Simulation summary

With DFT-LDA, we obtain for Pb2SeTe in R-3m (remark: doubtful: it includes the strain energy of another functional's geometry) a formation energy of -0.44 eV per atom.
Calculations on GeSn2N4 in Pm with HSE06@PBE yield a computed band gap of 1.66 eV.
With DFT (r2SCAN), we obtain for LaSi2TaO8 in I-4m2 an elastic constant C33 of 469.7 GPa and an elastic constant C44 of 61.23 GPa.
Calculations on AuCr2GaO4 in C2/m with DFT (PBE) (remark: not the ground state) yield a volume of 12.1 Å³ per atom.
With DFT (PBE), we obtain for zinc blende SiGe ((001) plane strained biaxially by +0.5%) an energy relative to the unstrained cell of 0.487 meV/atom and a mean in-plane stress, positive in tension of 0.704 GPa.
With WC, we obtain for K2CoPtF6 in P4/mmm (remark: doubtful: a missing or small moment may come from starting with too little spin, or none) a net magnetic moment of 0.25 μB per atom.
With DFT (PBEsol), we obtain for L21 Ru2FeSn a lowest optical phonon at the zone centre (negative if imaginary) of 186.5 cm⁻¹.
With DFT (PBEsol), we obtain for Ni4GeSi3 in P21 ((001) plane strained biaxially by -1.5%) a volume of 12.0 Å³ per atom.
With DFT (PBEsol), we obtain for MnCuAlSn in P4mm a volume of 15.0 Å³ per atom.
Calculations on Ba3Sr3Sn2S2 in P-4m2 with revPBE yield a volume of 40.6 Å³ per atom.
With DFT-LDA, we obtain for In2Ga3N5 in R3m (remark: doubtful: the gap is so narrow that the bands may be inverted) a hole mass (harmonic mean over directions) of 0.148 m_e.
Calculations on CoNi2Si6 in Immm (uniaxial strain ∥ [010]: -1%) with r²SCAN+rVV10 yield a computed band gap of 0.00 eV.
With DFT (PBEsol), we obtain for ZrPt in Pm-3m a density of states within about 0.2 eV of the Fermi level of 0.984 states/eV per atom and a mean Fermi velocity of 5.715 10⁵ m/s.
With DFT (PBEsol), we obtain for Co2Al5 in P63/mmc ((0001) plane strained biaxially by +0.8%) a lattice constant a of 7.670 Å, a lattice constant c of 7.493 Å, a density of 4.398 g/cm³, a mean distance to the nearest neighbour of 2.378 Å, a shortest distance from Al to its first shell of neighbours of 2.333 Å and a longest distance from Al to its first shell of neighbours of 3.093 Å. Experiment gives unstrained Co2Al5 (hP28, P63/mmc) a = 7.68 Å. Experiment gives unstrained Co2Al5 (P63/mmc) a density of 4.329 g/cm³ (X-ray).
Calculations on Na2PtO3 in Fddd ((001) plane strained biaxially by -3%) with DFT (r2SCAN) (remark: doubtful) yield a mean electron effective mass of 1.63 electron masses.
With DFT (PBEsol), we obtain for MgMn6Sn6 in P6/mmm (↑↓↑↓ spin stacking of (0001) planes) a density of states within about 0.4 eV of the Fermi level of 0.745 states/eV per atom, a largest spin moment on one atom of 2.384 μB and an energy relative to the ferromagnetic start of 34.36 meV per Mn atom. Measurements on MgMn6Sn6 (P6/mmm) find an ordered moment of 2.32 μB (powder, for Mn, 2 K, neutron diffraction).
Calculations on TaAs in I41md ((001) plane strained biaxially by -0.5%) with DFT (PBE) yield a computed band gap of 0.00 eV.
With DFT-LDA, we obtain for zinc-blende ZnSe in F-43m a computed band gap of 1.07 eV. In experiments on it, the band gap is 2.6 eV (300 K).
Calculations on HfGe2SiO8 in Pm ((001) plane strained biaxially by +1.6%) with SevenNet-0 (machine-learned potential) yield a volume of 10.1 Å³ per atom.
Calculations on ScGaAl2N4 in Pm (uniaxial ε_[010] = +2.25%, ε⊥ = 0) with DFT (PBEsol) yield a lowest optical phonon at the zone centre (negative if imaginary) of 152.4 cm⁻¹, a mean electronic relative permittivity of 5.610 and a long-wavelength refractive index (mean over directions) of 2.369.
Calculations on Nb2Se3 in P21/m (uniaxial strain ∥ [100]: +1.2%) with DFT (r2SCAN) yield a computed band gap of 0.00 eV. Experimentally, unstrained Nb2Se3 (P21/m) has a band gap of 0 eV (a metal, no gap).
With PET-OMat-S (machine-learned potential), we obtain for CrZnSe2 in P3m1 an elastic constant C44 of 7.33 GPa, a Poisson's ratio (Hill average) of 0.404, a longitudinal speed of sound in a polycrystal of 3.820 km/s, a transverse speed of sound in a polycrystal of 1.532 km/s and an elastic Debye temperature of 178.9 K.
Calculations on TaMoS2Se2 in P3m1 (-4.5% biaxial strain in the (0001) plane, other dimensions held) with DFT (PBE) yield a density of states within about 0.2 eV of the Fermi level of 0.488 states/eV per atom.
Calculations on cinnabar (HgS) in P3221 with rev-vdW-DF2 (remark: without LO-TO splitting) yield a highest zone-center phonon frequency of 313 cm⁻¹. In the lab, it shows a highest zone-centre phonon of 342 cm⁻¹ (Raman and infrared spectroscopy).